Calculated properties

According to PBEsol, B2 cobalt aluminide [Pm-3m] (uniaxially strained by +4.5% along [111]) has a volume of 11.6 Å3/atom.

At the MACE-MPA-0 (machine-learned potential) level, DyBi2O4Cl [P4/mmm] shows a volume of 17.3 Å3/atom. In experiments on DyBi2O4Cl (P4/mmm), the volume is 16.52 Å³/atom (diffraction).

According to PBE, BaGa2As2 [P21/c] has a volume of 26.9 Å3/atom. Experiment gives it a volume of 25.62 Å³/atom (200 K, diffraction).

At the LDA level, antiperovskite Ca3PbO shows a volume of 21.2 Å3/atom. Experiment gives Ca3PbO (Pm-3m) a volume of 22.77 Å³/atom (diffraction).

At the rigid-ion Morse (force field) level, ordered Mg0.5Zn0.5O [R3m] (-3% equibiaxial strain in (0001)) shows a volume of 11.5 Å3/atom.

According to PET-OMAD-S (machine-learned potential), ordered Mg0.2Zn0.8O [R3m] (-0.75% equibiaxial strain in (0001)) has a volume of 11.7 Å3/atom.

At the r²SCAN level, Ta3WN4 [Imm2] shows a volume of 10.7 Å3/atom.

According to PBEsol, D03 Fe3Ga (P = 5 GPa) has a volume of 11.3 Å3/atom. As measured, Fe3Ga (Pm-3m) at ambient pressure has a volume of 12.45 Å³/atom (diffraction).

According to PBE, ordered Zr0.5Ti0.5NbSi2 [Pmm2] (P = 5 GPa) has a volume of 15.6 Å3/atom.

According to PBE+U, Li6MnNi2O6 [C2/c] has a volume of 9.2 Å3/atom.

At the LDA level, NiAg2 [I4/mmm] shows a volume of 14.1 Å3/atom.

According to PET-OMat-S (machine-learned potential), Ag2PbGeSe4 [I-4] has a volume of 29.7 Å3/atom.

According to PBEsol, GaScO3 [C2/m] has a volume of 10.9 Å3/atom.

According to r²SCAN, AlWMo2 [P2/m] has a volume of 15.5 Å3/atom.

According to PBEsol, TiO [Fm-3m] has a volume of 9.5 Å3/atom. In the lab, it shows a volume of 9.89 Å³/atom (diffraction).

At the PBE+U level, Li3Mn2Ni2O8 [P-1] shows a volume of 9.5 Å3/atom.